Calculated properties

monoclinic Os2BSb (P2_1) | SevenNet-l3i5 (machine-learned potential) (remark: doubtful: it relaxed to a cell whose proportions differ from the given one's by over 8%) | frequency of the lowest Γ-point optical mode (negative values denote imaginary frequencies) 51.92 1/cm
monoclinic InCu7O4 (C2/m), (001) in-plane biaxial strain of +0.75% | r2SCAN meta-GGA | cell volume per atom 14.2 Å^3/atom
tetragonal AgIn2 (I4/mmm), pressure: 1.5 GPa | DFT (PBE) | dilatation ΔV/V -2.905 %
Fe3SbO7 (R3m) | CHGNet 0.3.0 (machine-learned potential) | elastic stiffness c44 33.76 GPa | polycrystalline Poisson's ratio ν (Hill average) 0.377 | longitudinal sound velocity vl (polycrystalline) 5.103 km s⁻¹ | polycrystalline shear wave velocity 2.266 km s⁻¹ | θD^el 320.6 K
tetragonal yttrium orthoniobate (YNbO4) (P-4m2) | DFT (PBE) | cell volume per atom 11.7 Å^3/atom; vs experiment: YNbO4 (C2/c): volume 12.22 Å³/atom (diffraction)
orthorhombic Li5PS4Cl2 (Amm2) | PET-OMAD-S (machine-learned potential) | cell volume per atom 18.1 Å^3/atom
In2Ga3AlSb6 (Cm), +2.4% shear strain between [010] and [100] | SevenNet-l3i5 (machine-learned potential) | energy difference ΔE with respect to the unstrained lattice 0.942 meV per atom | shear stress component 0.393 GPa
Pt2SSe3, sheet, +1% biaxial strain in its plane | DFT (PBEsol) (remark: doubtful) | CBM depth below vacuum 4.30 eV